{"compound": "Ga3Al2N5", "space_group": "I-4m2", "method": "DFT (PBEsol)", "min. optical phonon freq. at Γ (imag. as negative) [cm⁻¹]": 139.3, "average κL at room temperature [W/(m·K)]": 96.91, "lattice contribution to the thermal conductivity normal to the c axis at room temperature [W/(m·K)]": 116.2, "κl,avg (300 K, no isotope scattering) [W/(m·K)]": 105.8, "lab value": "Al0.4Ga0.6N (alloy, P63mc): thermal conductivity 25 W/(m K) (300 K, 0.7 um thick HVPE film on sapphire, 3-omega)"}
{"compound": "As2 Ga1 N2 Sb3", "space_group": "Amm2", "method": "hybrid DFT (HSE06)", "min. optical phonon freq. at Γ (imag. as negative) [cm⁻¹]": -164.0}
{"compound": "Cd5 S3 Se2", "space_group": "I4̄m2", "system": "-1% strain applied along the [001] axis", "method": "Stillinger-Weber (force field)", "min. optical phonon freq. at Γ (imag. as negative) [cm⁻¹]": 62.43}
{"compound": "blue gold (AuIn₂)", "system": "ε_biax = +1% in the (110) plane, all other strains zero", "method": "DFT (LDA)", "min. optical phonon freq. at Γ (imag. as negative) [cm⁻¹]": 118.0}
{"compound": "I5 Li2 Rb3", "space_group": "Imm2", "system": "using the Cs₃Li₂I₅ cell parameters", "method": "DFT (r2SCAN)", "min. optical phonon freq. at Γ (imag. as negative) [cm⁻¹]": 14.22, "orientationally averaged electronic relative permittivity εr,∞": 2.900, "n∞ (orientational average)": 1.703}
{"compound": "Cu1 In1 S4 Si1", "space_group": "I4̄", "system": "-1% equibiaxial strain in (001)", "method": "DFT (PBEsol)", "min. optical phonon freq. at Γ (imag. as negative) [cm⁻¹]": 84.15, "orientationally averaged electronic relative permittivity εr,∞": 7.221, "n∞ (orientational average)": 2.687}
{"compound": "TiTaNbAl", "space_group": "F-43m", "method": "DFT (LDA)", "min. optical phonon freq. at Γ (imag. as negative) [cm⁻¹]": 138.3}
{"compound": "Hf1 Pt1 S2 Se2", "space_group": "Cm", "method": "rev-vdW-DF2", "remark": "doubtful: the cells may differ in a second way, such as a distortion that only some of them made, so their differences needn't come from the stated change", "min. optical phonon freq. at Γ (imag. as negative) [cm⁻¹]": 63.01, "average κL at room temperature [W/(m·K)]": 7.547, "κl,avg (300 K, no isotope scattering) [W/(m·K)]": 7.659}
{"compound": "Br2 Cl4 In1 K2 Li1", "space_group": "P1", "method": "DFT (PBEsol)", "min. optical phonon freq. at Γ (imag. as negative) [cm⁻¹]": 26.96, "orientationally averaged electronic relative permittivity εr,∞": 2.611, "n∞ (orientational average)": 1.616}
{"compound": "S1 Se1 Ti1", "space_group": "P6₃mc", "method": "r²SCAN+D3(BJ)", "min. optical phonon freq. at Γ (imag. as negative) [cm⁻¹]": 26.52}
{"compound": "Mo7Ir", "space_group": "Pm-3", "method": "PET-MAD-S 1.6 (machine-learned potential)", "min. optical phonon freq. at Γ (imag. as negative) [cm⁻¹]": 109.2}
{"compound": "Ir1 P1 Sb1", "space_group": "P2₁/c", "system": "+1.5% equibiaxial strain in (001)", "method": "DFT (PBEsol)", "min. optical phonon freq. at Γ (imag. as negative) [cm⁻¹]": 96.04}
{"compound": "As2 Si1 Zn1", "space_group": "R3m", "system": "pressurized to 3 GPa", "method": "DFT (PBEsol)", "min. optical phonon freq. at Γ (imag. as negative) [cm⁻¹]": 57.29}
{"compound": "ScAlSi", "space_group": "P-62m", "method": "DFT (PBEsol)", "min. optical phonon freq. at Γ (imag. as negative) [cm⁻¹]": 160.9, "phonon-limited in-plane resistivity ρab at room temperature [μΩ·cm]": 72.98, "phonon-limited electrical resistivity ρc at room temperature [μΩ·cm]": 44.56, "λep": 0.328, "electronic mean free path at room temperature [nm]": 5.875}
{"compound": "Sc6SiGeC2", "space_group": "Fm-3m", "system": "+1.6% biaxial strain in the (001) plane", "method": "hybrid DFT (HSE06)", "min. optical phonon freq. at Γ (imag. as negative) [cm⁻¹]": 80.56}
{"compound": "F6 Ti1 Zn1", "space_group": "Fm3̄m", "method": "DFT (PBEsol)", "min. optical phonon freq. at Γ (imag. as negative) [cm⁻¹]": -30.43}
{"compound": "stishovite (SiO₂)", "method": "DFT (r2SCAN)", "min. optical phonon freq. at Γ (imag. as negative) [cm⁻¹]": 233.7, "average κL at room temperature [W/(m·K)]": 88.36, "lattice contribution to the thermal conductivity normal to the c axis at room temperature [W/(m·K)]": 68.95, "c-axis component of the lattice thermal conductivity tensor at room temperature [W/(m·K)]": 127.2, "κl,avg (300 K, no isotope scattering) [W/(m·K)]": 90.42, "lab value": "thermal conductivity 80 W/(m K) (single crystal, 295 K, time-domain thermoreflectance)"}
{"compound": "TiSe2", "space_group": "P21/c", "method": "GFN1-xTB (tight binding)", "min. optical phonon freq. at Γ (imag. as negative) [cm⁻¹]": 52.15}
{"compound": "At3 Cs1 Rb2", "space_group": "P3̄m1", "system": "-0.5% equibiaxial strain in (0001)", "method": "DFT (r2SCAN)", "min. optical phonon freq. at Γ (imag. as negative) [cm⁻¹]": 29.96, "orientationally averaged electronic relative permittivity εr,∞": 2.898, "n∞ (orientational average)": 1.702, "birefringence Δn (ne − no)": 0.004}
{"compound": "CuGeF6", "space_group": "P-1", "method": "hybrid DFT (HSE06)", "min. optical phonon freq. at Γ (imag. as negative) [cm⁻¹]": 89.28}
{"compound": "O1 S1 Sb1", "space_group": "I4/mmm", "method": "PET-MAD-S 1.6 (machine-learned potential)", "min. optical phonon freq. at Γ (imag. as negative) [cm⁻¹]": -64.24}
{"compound": "O6 Pd1 Pt2 Sr1", "space_group": "Cmmm", "system": "+4.5% equibiaxial strain in (100)", "method": "DFT (PBEsol)", "min. optical phonon freq. at Γ (imag. as negative) [cm⁻¹]": 103.7}
{"compound": "Ga1 N1", "space_group": "R3m", "method": "DFT (PBEsol)", "min. optical phonon freq. at Γ (imag. as negative) [cm⁻¹]": 87.02, "orientationally averaged electronic relative permittivity εr,∞": 5.977, "n∞ (orientational average)": 2.445, "birefringence Δn (ne − no)": 0.016, "lab value": "Ga1 N1 (P63mc): electronic permittivity 5.35; Ga1 N1 (wurtzite, P63mc): refractive index 2.29 (at 1240 nm)"}
{"compound": "ZnO", "space_group": "P63mc", "method": "hybrid DFT (HSE06)", "min. optical phonon freq. at Γ (imag. as negative) [cm⁻¹]": 32.28}